HfZn2Ga (F222) / HSE06 / DOS near E_F (about ±0.4 eV) 0.546 states/eV per atom / highest Γ-point phonon frequency of the simulation cell 190.7 1/cm
SnCd5Se5Te (P3m1), on the lattice of SnGe5Se5Te / OFR2 / DOS near E_F (about ±0.4 eV) 0.146 states/eV per atom
MoCo3 (I4/mmm) / PBEsol+SOC / DOS near E_F (about ±0.4 eV) 1.152 states/eV per atom / max. atomic spin moment m_s 0.930 μ_B / largest orbital moment magnitude on any atom 0.048 μ_B
L10 PtMn / WC / DOS near E_F (about ±0.4 eV) 0.496 states/eV per atom / max. atomic spin moment m_s 3.629 μ_B [experiment: ordered moment = 4.3 μB (powder, for Mn, 295 K, neutron diffraction)]
PdPtGe2 (Pmn21) / r²SCAN / DOS near E_F (about ±0.4 eV) 0.268 states/eV per atom / highest Γ-point phonon frequency of the simulation cell 246.3 1/cm / excess enthalpy over a mechanical mixture of Pnma PtGe and Pnma PdGe -14.36 meV atom⁻¹
inverse perovskite La3InN / r2SCAN+SOC / DOS near E_F (about ±0.4 eV) 0.491 states/eV per atom
CaAuP (Amm2) / r2SCAN+SOC / DOS near E_F (about ±0.4 eV) 0.216 states/eV per atom
YSn3As4 (Pm-3m) / r²SCAN (remark: doubtful) / DOS near E_F (about ±0.4 eV) 0.290 states/eV per atom
Ru2Ni4Al3Ge3 (I4/mmm) / r²SCAN / DOS near E_F (about ±0.4 eV) 0.404 states/eV per atom / highest Γ-point phonon frequency of the simulation cell 343.4 1/cm
Ba2Ni2Pt (P-3m1) / HISS / DOS near E_F (about ±0.4 eV) 0.566 states/eV per atom / highest Γ-point phonon frequency of the simulation cell 194.8 1/cm / excess enthalpy over a mechanical mixture of P-3m1 Ba2Ni3 and P-3m1 Ba2Pt3 -84.43 meV atom⁻¹
Ti4AsPS4 (P2/m) / HSE06+D3(BJ) / DOS near E_F (about ±0.4 eV) 0.342 states/eV per atom / G_H 44.45 GPa / polycrystalline Young's modulus (Hill) 109.9 GPa / highest Γ-point phonon frequency of the simulation cell 443.4 1/cm / excess enthalpy over a mechanical mixture of R-3m Ti2PS2 and R-3m Ti2AsS2 1.624 meV atom⁻¹ / Poisson's ratio (Voigt–Reuss–Hill average) 0.236
La3Au2Zn (P4/mmm) / HSE06 / DOS near E_F (about ±0.4 eV) 0.670 states/eV per atom / highest Γ-point phonon frequency of the simulation cell 139.9 1/cm
B2 ruthenium monosilicide / r²SCAN / DOS near E_F (about ±0.4 eV) 0.136 states/eV per atom / G_H 116.4 GPa / polycrystalline Young's modulus (Hill) 306.6 GPa / elastic constant C11 542.4 GPa / elastic constant C12 147.4 GPa / elastic constant C44 80.51 GPa
LaRh2NiB (P4/mmm) / vdW-DF3-opt2 / DOS near E_F (about ±0.4 eV) 0.245 states/eV per atom
Ba2MgInAu4Zn4 (C2/m) / r2SCAN+rVV10 / DOS near E_F (about ±0.4 eV) 0.406 states/eV per atom
RuSn2 (I4/mcm) / r2SCAN+D3(BJ) / DOS near E_F (about ±0.4 eV) 0.582 states/eV per atom
ordered Hf0.5Zr0.5TiNbN3 (Amm2) / HSE12s / DOS near E_F (about ±0.4 eV) 0.329 states/eV per atom
MgMn2O3 (Immm), using the MgCu2O3 cell parameters / LDA / DOS near E_F (about ±0.4 eV) 0.296 states/eV per atom / spin polarization near the Fermi level -4.18 % / max. atomic spin moment m_s 4.478 μ_B
CuNiAgIn2 (Cm) / SCAN+rVV10 / DOS near E_F (about ±0.4 eV) 0.411 states/eV per atom
Fe2Sb2O7 (C2/m) / mTASK (remark: not the ground state) / DOS near E_F (about ±0.4 eV) 0.244 states/eV per atom / spin polarization near the Fermi level -77.63 % / max. atomic spin moment m_s 3.968 μ_B
Y6In3PN2 (C2/m) / LDA / DOS near E_F (about ±0.4 eV) 0.511 states/eV per atom
Hf2Zr3NbN6 (P-62m) / r²SCAN / DOS near E_F (about ±0.4 eV) 0.315 states/eV per atom
LaAuZn2Ge (Fmm2) / GGA-PBEsol / DOS near E_F (about ±0.4 eV) 0.392 states/eV per atom
AlB2-type YB2 (P6/mmm) / MS-B86bl / DOS near E_F (about ±0.4 eV) 0.311 states/eV per atom
Zr3PtSe8 (P-3m1), at 3 GPa / r2SCAN+rVV10 / DOS near E_F (about ±0.4 eV) 0.152 states/eV per atom
La3Y2LuSe3S3 (Cm) / r²SCAN / DOS near E_F (about ±0.4 eV) 0.438 states/eV per atom / highest Γ-point phonon frequency of the simulation cell 294.0 1/cm / excess enthalpy over a mechanical mixture of R3m LaYSeS and R3m LaLuSeS 1.364 meV atom⁻¹
Mn3Pt (R-3m) / TM / DOS near E_F (about ±0.4 eV) 1.105 states/eV per atom / spin polarization near the Fermi level 12.03 % / max. atomic spin moment m_s 0.835 μ_B [experiment: Mn3Pt (cubic, Pm-3m): ordered moment = 3 μB (for Mn, 77 K)]
LiLuZn (P-62m) / vdW-DF-cx / DOS near E_F (about ±0.4 eV) 0.818 states/eV per atom
Ti2Co (I4/mcm) / r2SCAN+SOC / DOS near E_F (about ±0.4 eV) 1.179 states/eV per atom
Ti2Co3NiAl6 (I4mm), under 3 GPa / HISS / DOS near E_F (about ±0.4 eV) 0.274 states/eV per atom
SnTaNbS4O2 (Cm) / mTASK / DOS near E_F (about ±0.4 eV) 0.222 states/eV per atom
Hf2ZrAu3Ag3Zn3 (Imm2) / r2SCAN+D3(BJ)-ATM / DOS near E_F (about ±0.4 eV) 0.371 states/eV per atom